formula & space group & case & method & remark & result & expt. \\
\hline
CoTi2P2Cl2 & Cm & - & PBEsol & - & density 4.027 g/cm³; mean distance to the nearest neighbour 2.278 Å; lattice constant a 12.73 Å; lattice constant b 3.247 Å; lattice constant c 5.798 Å; β of the conventional cell 98.34 ° & - \\
MnO & P42/mmc & - & PBE & not the ground state & density 5.088 g/cm³; mean distance to the nearest neighbour 1.974 Å; lattice constant a 3.013 Å; lattice constant c 5.101 Å; mean distance from the Mn site to its 4 nearest neighbours 1.974 Å & MnO (Fm-3m): density = 5.45 g/cm³ (298 K) \\
WCu & P4/mmm, #123 & - & PBEsol & - & density 15.14 g/cm³; mean distance to the nearest neighbour 2.620 Å; lattice constant a 2.620 Å; lattice constant c 3.953 Å; mean distance from the Cu site to its 8 nearest neighbours 2.664 Å & - \\
WMnB$_{2}$ & Amm2, #38 & - & PBEsol & - & density 11.61 g/cm³; mean distance to the nearest neighbour 2.030 Å; lattice constant a 3.003 Å; lattice constant b 3.079 Å; lattice constant c 8.054 Å; mean distance from the B site to its 2 nearest neighbours 1.819 Å & - \\
IrNiSi4 & R-3m & - & PBEsol & - & density 7.098 g/cm³; mean distance to the nearest neighbour 2.363 Å; lattice constant a 3.916 Å; lattice constant c 19.20 Å; mean distance from the Ir site to its 8 nearest neighbours 2.430 Å & - \\
SnTiCa$_{2}$O$_{6}$ & P4/mmm, #123 & - & PBE & - & density 4.540 g/cm³; mean distance to the nearest neighbour 2.113 Å; lattice constant a 3.979 Å; lattice constant c 7.920 Å; mean distance from the Sn site to its 6 nearest neighbours 2.010 Å & - \\
B3 AlP & - & ε$_{biax}$ = -1.2% in the (110) plane & PBE & - & density 2.337 g/cm³; mean distance to the nearest neighbour 2.368 Å; shortest distance from Al to its first shell of neighbours 2.368 Å; longest distance from Al to its first shell of neighbours 2.380 Å; strain normal to the (110) plane 0.776 % & unstrained AlP (cubic, F-43m): density = 2.4 g/cm³ (300 K) \\
GaIn$_{3}$As$_{2}$P$_{2}$ & P$\bar{4}$m2, #115 & - & PBE & - & density 4.904 g/cm³; mean distance to the nearest neighbour 2.561 Å; lattice constant a 4.208 Å; lattice constant c 11.97 Å; mean distance from the P site to its 4 nearest neighbours 2.522 Å & - \\
NbWTaAsP$_{2}$ & Cm, #8 & - & LDA & - & density 10.74 g/cm³; mean distance to the nearest neighbour 2.487 Å; lattice constant a 6.540 Å; lattice constant b 6.578 Å; lattice constant c 8.704 Å; β of the conventional cell 100.8 ° & - \\
SnNb$_{3}$ & Pm$\bar{3}$m, #221 & - & PBE & - & density 8.774 g/cm³; mean distance to the nearest neighbour 2.985 Å; lattice constant a 4.221 Å; mean distance from the Nb site to its 12 nearest neighbours 2.985 Å & SnNb3 (Cr3Si type, Pm-3n): density = 8.92 g/cm³ (from X-ray cell, X-ray density) \\
As$_{4}$O$_{3}$S$_{3}$ & C2, #5 & - & PBE+D3(BJ) & - & density 3.663 g/cm³; mean distance to the nearest neighbour 1.968 Å; lattice constant a 9.910 Å; lattice constant b 4.530 Å; lattice constant c 10.21 Å; β of the conventional cell 118.6 ° & - \\
Cr3Ga & Pm-3n & - & PBEsol & - & density 7.982 g/cm³; mean distance to the nearest neighbour 2.340 Å; lattice constant a 4.545 Å; mean distance from the Cr site to its 14 nearest neighbours 2.641 Å & a = 4.645 Å (Cr3Si type) \\
TiSiGeNbO$_{8}$ & I$\bar{4}$m2, #119 & - & r2SCAN & - & density 4.801 g/cm³; mean distance to the nearest neighbour 1.745 Å; lattice constant a 6.526 Å; lattice constant c 6.001 Å; mean distance from the Ti site to its 8 nearest neighbours 2.158 Å & - \\
zincblende Si$_{0.5}$Ge$_{0.5}$ & - & ε$_{biax}$ = -1.6% in the (001) plane & PBEsol & - & density 4.018 g/cm³; mean distance to the nearest neighbour 2.383 Å; shortest distance from Ge to its first shell of neighbours 2.383 Å; longest distance from Ge to its first shell of neighbours 2.383 Å; strain normal to the (001) plane 1.206 % & - \\
ordered InSb$_{0.75}$P$_{0.25}$ & P$\bar{4}$3m, #215 & +0.75% strain applied along the [110] axis & LDA & - & density 5.684 g/cm³; mean distance to the nearest neighbour 2.657 Å; shortest distance from Sb to its first shell of neighbours 2.776 Å; longest distance from Sb to its first shell of neighbours 2.782 Å; mean transverse strain -0.229 % & - \\
Zn$_{4}$As$_{2}$Se & P$\bar{6}$m2, #187 & - & r2SCAN & - & density 4.884 g/cm³; mean distance to the nearest neighbour 2.376 Å; lattice constant a 4.184 Å; lattice constant c 11.00 Å; mean distance from the Zn site to its first shell of neighbours 2.487 Å & - \\
ZrCaO$_{2}$F$_{2}$ & R3m, #160 & - & PBEsol & - & density 4.575 g/cm³; mean distance to the nearest neighbour 2.157 Å; lattice constant a 3.695 Å; lattice constant c 18.53 Å; mean distance from the Zr site to its first shell of neighbours 1.939 Å & - \\
GaFe$_{3}$O & Pm$\bar{3}$m, #221 & - & PBEsol & - & density 7.837 g/cm³; mean distance to the nearest neighbour 2.042 Å; lattice constant a 3.772 Å; mean distance from the O site to its 6 nearest neighbours 1.886 Å & - \\
BAlAsSb & P3m1 & - & PBEsol & - & density 4.774 g/cm³; mean distance to the nearest neighbour 2.309 Å; lattice constant a 3.757 Å; lattice constant c 6.671 Å; mean distance from the B site to its 4 nearest neighbours 2.257 Å & - \\
Sn$_{7}$Zn$_{5}$ & I4mm, #107 & - & PBE & - & density 6.676 g/cm³; mean distance to the nearest neighbour 2.783 Å; lattice constant a 9.347 Å; lattice constant c 6.593 Å; mean distance from the Zn site to its first shell of neighbours 2.977 Å & - \\
PdFe & R$\bar{3}$m, #166 & ferromagnetic (0001) planes stacked antiferromagnetically & PBEsol & - & density 10.21 g/cm³; mean distance to the nearest neighbour 2.629 Å & - \\
ordered PbTe$_{0.75}$S$_{0.25}$ & Cmmm, #65 & - & PBE & - & density 8.253 g/cm³; mean distance to the nearest neighbour 3.129 Å; lattice constant a 7.812 Å; lattice constant b 11.77 Å; lattice constant c 10.88 Å; mean distance from the Pb site to its first shell of neighbours 3.422 Å & - \\
ZnCaO$_{2}$ & Cm, #8 & - & PBE & - & density 3.940 g/cm³; mean distance to the nearest neighbour 2.052 Å; lattice constant a 11.74 Å; lattice constant b 3.590 Å; lattice constant c 6.451 Å; β of the conventional cell 121.5 ° & - \\
SnCsBrI$_{2}$ perovskite & P4/mmm, #123 & - & r2SCAN & - & density 4.276 g/cm³; mean distance to the nearest neighbour 3.265 Å; lattice constant a 6.264 Å; lattice constant c 5.793 Å; mean distance from the Sn site to its 6 nearest neighbours 3.054 Å & - \\
AlOs$_{2}$W & Fm$\bar{3}$m, #225 & - & PBE & - & density 16.79 g/cm³; mean distance to the nearest neighbour 2.668 Å; lattice constant a 6.162 Å; mean distance from the Os site to its 8 nearest neighbours 2.668 Å & - \\
ZrS$_{3}$ & P2$_{1}$/m, #11 & - & r2SCAN+D3(BJ) & - & density 3.744 g/cm³; mean distance to the nearest neighbour 2.332 Å; lattice constant a 5.135 Å; lattice constant b 3.632 Å; lattice constant c 8.984 Å; β of the conventional cell 97.27 ° & density = 3.82 g/cm³, a = 5.134, b = 3.636, c = 9.003 Å (powder XRD, on the paper's own axes) \\
fcc Ta & - & - & PBEsol & - & density 16.49 g/cm³; mean distance to the nearest neighbour 2.954 Å; lattice constant a 4.177 Å; mean distance from the Ta site to its 12 nearest neighbours 2.954 Å & Ta (Im-3m): density = 16600 kg/m³ (at STP) \\
RhAl5 & R-3c & - & PBEsol & - & density 4.408 g/cm³; mean distance to the nearest neighbour 2.700 Å; lattice constant a 4.700 Å; lattice constant c 28.09 Å; mean distance from the Rh site to its 12 nearest neighbours 2.761 Å & - \\
ordered Sc$_{0.5}$Al$_{0.5}$N & Pna2$_{1}$, #33 & - & PBE & - & density 3.360 g/cm³; mean distance to the nearest neighbour 1.948 Å; lattice constant a 5.785 Å; lattice constant b 6.787 Å; lattice constant c 5.033 Å; shortest distance from Al to another atom 1.893 Å & - \\
HfLi$_{2}$F$_{6}$ & P$\bar{3}$1m, #162 & - & PBEsol & - & density 5.201 g/cm³; mean distance to the nearest neighbour 2.003 Å; lattice constant a 4.952 Å; lattice constant c 4.605 Å; mean distance from the Hf site to its 6 nearest neighbours 2.000 Å & a = 4.969, c = 4.637 Å (Li2ZrF6 type) \\
Al$_{2}$GaScO$_{6}$ & Cm, #8 & - & PBEsol & - & density 4.440 g/cm³; mean distance to the nearest neighbour 1.886 Å; lattice constant a 10.86 Å; lattice constant b 2.957 Å; lattice constant c 6.404 Å; β of the conventional cell 105.8 ° & - \\
Mo$_{2}$ZrHfN$_{4}$ & Pmm2, #25 & - & PBEsol & - & density 10.11 g/cm³; mean distance to the nearest neighbour 2.172 Å; lattice constant a 2.980 Å; lattice constant b 5.530 Å; lattice constant c 5.158 Å; mean distance from the Mo site to its 6 nearest neighbours 2.150 Å & - \\